rhombohedral La2GaAlO6 (R-3) / r2SCAN meta-GGA / ΔHf -3.29 eV/atom
(01-15) rhombohedral CaZr3C2N2 surface (R-3m) / r2SCAN meta-GGA / specific surface energy 1.73 J/m²
Na2SrBi3ReO13 (P-3), (0001) surface, atoms: as cut / r²SCAN+rVV10 / ionisation potential from a semi-local functional 8.99 eV / electron affinity at the semilocal level 7.28 eV
rhombohedral ordered Ba0.5Ca0.5Te (R-3m) / r²SCAN+rVV10 / theoretical density 4.82 g/cm³ / energy relative to competing phases 25 meV/atom / cohesive energy 4.36 eV/atom
Cu16Hg8Si7PoTe32 (P-42m) / r2SCAN meta-GGA / computed bandgap 0.24 eV
rhombohedral RbBa3NbO6 (R-3c) / r2SCAN meta-GGA / computed bandgap 3.79 eV
rhombohedral Cd2SiO4 (R-3) / HSE06 hybrid DFT / net magnetization 0.00 μ_B/atom
orthorhombic Ag2S (P212121) / HSE06 hybrid DFT / computed bandgap 0.00 eV [expt.: Ag2S (P21/c): band gap = 0.92 eV (powder, diffuse reflectance spectroscopy)]
rhombohedral TlTaF6 (R-3m) / r2SCAN meta-GGA / ΔHf -3.20 eV/atom
orthorhombic NaSr5Mn6O18 (Cmc21) / r2SCAN meta-GGA / ΔHf -2.46 eV/atom
hexagonal CsSc4As2Te3 (P-6m2) / r²SCAN+rVV10 / modulus of rigidity 36 GPa / tensile modulus 89 GPa
rock-salt CaTe (Fm-3m), (100) surface / r2SCAN meta-GGA / specific surface energy 0.35 J/m²
(111) cubic ZrZn5 surface (F-43m) / r2SCAN meta-GGA / specific surface energy 0.69 J/m²
(110) cubic KBa12Sr3Ir8Ta8O48 surface (F-43m) / r2SCAN meta-GGA / specific surface energy 1.77 J/m²
rhombohedral MnAlSi62 (R3m) / r²SCANh / ΔHf 0.05 eV/atom
(116) tetragonal Au2InAlS4 surface (I-42m) / r²SCAN+rVV10 (remark: perhaps lowered by a distortion) / specific surface energy 0.33 J/m²